Simulation summary

r2SCAN0 run on Mg₂SnS₄ (space group Cmc2₁, #36) finished: theoretical Eg (direct) = 3.022 eV [lab value: Mg2SnS4 (orthorhombic, Pnma): band gap = 2.05 eV (approximate)]
vdW-DF3-opt2 run on Ag₃BiSe₄ (space group Pc, #7) finished: electronic density of states near the Fermi level (within about 0.4 eV) = 0.606 states/eV per atom
PET-OMat-S (machine-learned potential) run on Co2Pt2Cu (space group Imm2) finished: formation energy from the elements = -0.01 eV/atom
PET-OMat-S (machine-learned potential) run on VAu₄ (space group C2/m, #12), -0.8% isotropic strain within the (001) plane finished: average volume per atom = 17.0 Å³/atom
DFT-HSE06 run on AuGaSTe (space group Cc, #9) finished: transverse sound velocity vt of the polycrystalline aggregate = 1.424 km/s, θD from elastic constants = 157.0 K
DFT-HSE06 run on wolframite NiWO₄ finished: theoretical electronic band gap = 3.57 eV [lab value: band gap = 3.0 eV (monoclinic wolframite, powder, 300 K, optical absorption)]
DFT-HSE06 run on RbLiH₂Br₂Cl₂ (space group C2, #5), -2.4% uniaxial strain parallel to [010] finished: theoretical Eg (direct) = 5.632 eV, direction-averaged hole mass mh (harmonic mean) = 1.946 m_0
MACE-MPA-0 (machine-learned potential) run on FeNi₂ (space group Pnma, #62) finished: average volume per atom = 11.3 Å³/atom